crystal & space group & case & theory & result & expt. \\
\hline
MgSe & P42/mnm & - & TASK & calculated smallest direct gap 5.168 eV & MgSe (zincblende, F-43m): band gap = 4.0 eV \\
cubic ordered Zr$_{0.75}$Ti$_{0.25}$O$_{2}$ & P$\bar{4}$3m & +1.6% isotropic strain within the (001) plane & HSE06 & calculated smallest direct gap 5.092 eV & - \\
tetragonal Cl5 Cs2 Ga1 & I4mm & at the lattice parameters of Cs$_{2}$InCl$_{5}$ & r2SCAN+D4 & calculated smallest direct gap 4.089 eV & - \\
alpha-zinc pyrovanadate & - & +3% isotropic strain within the (001) plane & HSE06 & calculated smallest direct gap 4.242 eV & - \\
trigonal Cl6 Cs1 Ge1 Sb1 & P312 & at the lattice parameters of CsGeSbBr$_{6}$ & HSE06 & calculated smallest direct gap 3.616 eV & - \\
tetragonal Ca1 Mg2 N1 P1 & P4/mmm & - & PBEsol & calculated smallest direct gap 0.248 eV & - \\
SnC & P3m1 & - & LDA & calculated smallest direct gap 0.834 eV & - \\
trigonal germanium(II) iodide & P3m1 & - & GW (G₀W₀@PBEsol) & calculated smallest direct gap 2.712 eV & GeI2 (P-3m1): band gap = 2.59 eV (optical measurement) \\
cubic trisodium arsenide & Pm$\bar{3}$m & - & WC & calculated smallest direct gap 0.450 eV & - \\
RbYLuF7 & Amm2 & on the lattice of CsYLuF7 & AM05 & calculated smallest direct gap 6.442 eV & - \\
Al6P5As & P3m1 & at 1 GPa & r2SCAN & calculated smallest direct gap 2.600 eV & - \\
cubic Cs2 F6 Na1 Rh1 & Fm$\bar{3}$m & +1.5% isotropic strain within the (001) plane & MN15-L & calculated smallest direct gap 2.740 eV & - \\
rhombohedral ordered Sc$_{0.5}$Ga$_{0.5}$N & R$\bar{3}$m & uniaxial [0001] strain of +1% & DD-RSH-CAM & calculated smallest direct gap 4.132 eV & - \\
rhombohedral ordered AlAs$_{0.4}$Sb$_{0.6}$ & R3m & - & HSE06 & calculated smallest direct gap 1.308 eV; hole mass (harmonic mean over directions) 0.254 m_e & - \\
BaP & Immm & - & PBEsol+D3(BJ) & calculated smallest direct gap 0.323 eV & - \\
rhombohedral Ag1 Cl5 Li4 & R3m & uniaxial [1$\bar{1}$00] strain of +1% & HSE12s & calculated smallest direct gap 4.401 eV & - \\